Simulation summary

With r²SCAN, we obtain for CuAgSb in F$\bar{4}$3m (biaxial ε$_∥$ = -1.5%, (001) plane) a minimum optical phonon frequency ω$_{min}$ at the Γ point (imaginary modes negative) of 99.43 cm-1.
Calculations on TiMoSiGe$_3$ in C2 with PET-OMAD-S (machine-learned potential) (remark: without LO-TO splitting) yield a top zone-centre optical mode of 340 cm-1.
Calculations on Y2PtCd in Fm-3m with PET-OMAD-S (machine-learned potential) yield a minimum optical phonon frequency ω$_{min}$ at the Γ point (imaginary modes negative) of 47.74 cm-1.
With PBEsol, we obtain for CuPdRhTi in Pmmm a room-temperature resistivity of 14.1 μΩ-cm.
Calculations on Y3Pt2NiGa3 in P-62m with r²SCAN yield an E$_{form}$ of -1.02 eV/atom.
With HSE06, we obtain for WPt2 in Immm (-0.75% uniaxial strain along [100]) a minimum optical phonon frequency ω$_{min}$ at the Γ point (imaginary modes negative) of 114.0 cm-1.
Calculations on ZnTi$_2$N MAX phase (under uniaxial strain of +1.2% in the [1$\bar{1}$00] direction) with PBEsol yield a minimum optical phonon frequency ω$_{min}$ at the Γ point (imaginary modes negative) of 83.59 cm-1.
With GW (G₀W₀@PBEsol), we obtain for WS2 in P63/mmc (on the lattice of WSe2) a theoretical lowest direct bandgap of 1.845 eV. Experimentally, WS2 (P63/mmc) has a smallest direct gap of 1.97 eV (roughly, as the A exciton's energy, at an unstated temperature, by spectroscopic ellipsometry, on exfoliated multilayer flakes).